First-principles data

LAK predicts that a neutral native Li interstitial in 9R Li (R-3m) (48-site supercell, all Δμ = 0 relative to the elemental phases) (remark: doubtful: it includes the strain energy of another functional's geometry) has a defect formation energy of 0.70 eV. r2SCAN+D3(BJ) predicts that ZrSn3S8 (P2/m) has a mean electron mass of 0.53 m_e. DFT (PBEsol) gives Al substituting for Si (site 1 of 4) in GeSi2N4 (Pm) (1 in 12) (remark: doubtful: the moment doesn't fit the electron count, so bands are partly filled on this k-mesh) a net spin moment of the cell of 0.778 μB and a largest spin moment on one atom of 0.092 μB. DFT (PBE) gives the (11-20) surface of GaAlPSb (R3m) (4.1 Å film) an electron affinity of 3.53 eV. SevenNet-l3i5 (machine-learned potential) gives MnReNi4In2 (P4/mmm) a volume of 14.0 Å³/atom. DFT-LDA gives the (11-20) surface of CuPt-ordered Ga2AsSb (R3m) (10.6 Å film) an electron affinity of 4.53 eV. AM05 predicts that S-site Cl in a sheet of TiHfS2Se2 (site fraction 1/12) has a work function of 5.21 eV. DFT (PBE) gives wurtzite InP (P63mc) (remark: doubtful: it includes the strain energy of another functional's geometry) an energy of formation of -0.23 eV/atom. Experiment gives InP (cubic, F-43m) a formation enthalpy of -85 kJ/mol, or -0.44 eV/atom. DFT (PBEsol) predicts that neutral H in an interstitial position in monoclinic ordered Ge0.5Si2.5N4 (Pm) (supercell of 28 atoms) has a net spin moment of the cell of 0.998 μB and a largest spin moment on one atom of 0.244 μB. DFT (PBEsol) predicts that HfTi3N4 (Cmmm) has a density of states within about 0.4 eV of the Fermi level of 0.399 states/eV per atom. r2SCAN+rVV10 predicts that monoclinic molybdenum telluride (MoTe2) (P21/m) (remark: doubtful: it includes the strain energy of another functional's geometry) has an energy of formation of -0.28 eV/atom. In experiments on it, the formation enthalpy is -84 kJ/mol (powder, 298.15 K, quoted from O'Hare and Hope). DFT-LDA gives the (10-10) surface plane of hexagonal manganese selenide (MnSe) (P63/mmc) (slab thickness = 9.8 Å) (remark: not the ground state) a work function of 5.01 eV. DFT (PBE) predicts that a neutral Hf vacancy in HfZrTiN3 (P3m1) (24-atom cell) has a density of states within about 0.4 eV of the Fermi level of 0.325 states/eV per atom. DFT (PBEsol) predicts that the (110) surface of HfTiSi4 (F222) (6.3 Å film) has a density of states within about 0.2 eV of the Fermi level of 0.533 states/eV per atom. r2SCAN meta-GGA predicts that a free-standing 2D crystal of ordered PbSe0.125S0.875 has a hole mass (harmonic mean over directions) of 0.191 m_e. r2SCAN+rVV10 predicts that a free-standing 2D crystal of monoclinic MoWS2Te2 (Cm) (1 monolayer) has a calculated smallest direct gap of 1.424 eV.